First-principles data

Formula  Symmetry  Case  Method  Remark  Result  lab value
Bi6 Pb1 Te10  R3̄m, No. 166  -  r²SCAN+rVV10  -  volume per atom 35 A^3/atom  volume 33.75 Å³/atom (diffraction)
Fe1 Ir7  P4/mmm, No. 123  -  DFT-r2SCAN  -  total magnetic moment per atom 0.0 μB per atom  -
Ga4 O8 Ti1  C2/m, No. 12  start: r²SCAN  G0W0 from r²SCAN  -  minimum direct G0W0 band gap (r2SCAN starting point) 4.88 eV; smallest vertical gap minus band gap by single-shot GW on r2SCAN orbitals 0.02 eV  -
Gd1 I6 K3  C2, No. 5  -  r²SCAN+U ΔSCF, scaled to measurement  -  estimated lowest 4f→5d absorption energy of Ce³⁺ 3.22 eV  -
Bi1 In7 Rb2  P4̄m2, No. 115  -  r²SCAN+rVV10  -  heat of formation -0.2 eV/atom  -
Bi1 O2 Y2(103) slab  I4/mmm, No. 139  -  DFT-r2SCAN  -  electron work function 3.6 eV  -
Al3 Cu1 Dy2  R3̄m, No. 166  -  DFT-r2SCAN  -  ρ_calc 6.83 g cm⁻³; ΔE vs. competing phases 25 meV/atom; Fermi-level density of states 0.56 per eV per atom  -
Ni6 Ti1 W1  P4/mmm, No. 123  -  DFT-r2SCAN  -  ρ_calc 10.44 g cm⁻³; ΔE vs. competing phases 145 meV/atom; atomization energy per atom 5.19 eV/atom; Fermi-level density of states 0.98 per eV per atom  -
Ag1 N2 Ta1(112) slab  I4̄2d, No. 122  -  DFT-r2SCAN  -  E_surf 1.6 J/m²  -
Sr2ZnSn3  P63/mmc  (10-14) surface  RPBE  -  hydrogen adsorption energy calculated with the RPBE functional -0.64 eV  -
Cd2 Hg1 S3(010) slab  Cc, No. 9  -  RPBE  relaxed again to a volume 9% larger than its try's  hydrogen adsorption energy calculated with the RPBE functional 0.67 eV  -
Hf5 N6 Th1  C2/m, No. 12  -  DFT-r2SCAN  -  volume per atom 13 A^3/atom  -
Ge4 Y5  Pnma, No. 62  -  DFT-PBEsol  -  heat of formation -0.9 eV/atom  -
O3-nickel(IV) oxide  -  -  r²SCAN+U  -  ρ_calc 4.89 g cm⁻³; ΔE vs. competing phases 144 meV/atom  -
chalcopyrite MgGeSb₂(114) slab  -  -  r²SCAN+rVV10  -  E_surf 0.7 J/m²  -
MnCuAs  Pnma  -  the RPA on formation and cohesion (on r²SCAN's orbitals)  from α-Mn and grey As  formation energy E_f at the RPA level -0.27 eV/atom  -
Ag1 Au5 Ge1  P4/mmm, No. 123  -  DFT-r2SCAN  -  volume per atom 18 A^3/atom  -
In1 Te3(041) slab  Cmcm, No. 63  -  r²SCAN+rVV10  -  electron work function 5.3 eV  -
Be1 Cu2 Se4 Sn1  I4̄, No. 82  -  DD-r²SCANH with spin-orbit coupling  -  computed band gap 1.0 eV  -
L12 VPd₃(211) slab  -  -  DFT-r2SCAN  -  electron work function 4.5 eV  -
Cd1 Cu2 Ge1 S3 Se1  Cm, No. 8  C interstitial (Cᵢ)  r²SCAN, against HSE06's band edges  -  depth of the donor charge transition level from the CBM 0.79 eV; depth ΔE of the deepest defect level from the closer of Ec and Ev 0.62 eV  -
HfTi2Al5  I4/mmm  -  DFT-r2SCAN  -  incompressibility 118 GPa  -
Fe1 La1 O6 Te1  P312, No. 149  neutral Te vacancy (V_{Te}), under tellurium-rich conditions  r²SCAN+U  -  E_form 10.0 eV  -
barium metasilicate  P4mm, No. 99  -  r²SCAN+rVV10  -  volume per atom 12 A^3/atom  -
Ge1 Hf3 O8(001) slab  I4̄2m, No. 121  -  DFT-r2SCAN  -  CBM depth below vacuum (semi-local functional) 2.86 eV; ionization potential (semilocal DFT) 8.08 eV  -
As1 K1 Se2  Cc, No. 9  -  G0W0 with spin-orbit coupling  -  computed band gap 2.8 eV  -
In3 Pt2 Y3  P6̄2m, No. 189  -  DFT-r2SCAN  -  heat of formation -1.0 eV/atom  -
Al3 Hf4(202̄1) slab  P6/mmm, No. 191  -  DFT-r2SCAN  -  electron work function 3.7 eV  -
Ni3Fe2(SeO3)6·2H2O  P-1  -  r²SCAN+U+rVV10  -  heat of formation -1.1 eV/atom  -
N5 Sc4 Ta1  C2/m, No. 12  -  DFT-r2SCAN  -  total magnetic moment per atom 0.0 μB per atom  -
Mg3Au2Ga3  Cmcm  (100) surface, slab: large  DFT-r2SCAN  -  energy of chlorine adsorption with the regularized-restored SCAN (r²SCAN) functional -2.19 eV; r2SCAN Ead(OH) -1.84 eV; difference in adsorption energy (Cl minus OH) at the r2SCAN level -0.349 eV  -
AgHg2BS4  I-4  (103) surface  r²SCAN+rVV10  perhaps lowered by a distortion  E_surf 0.5 J/m²  -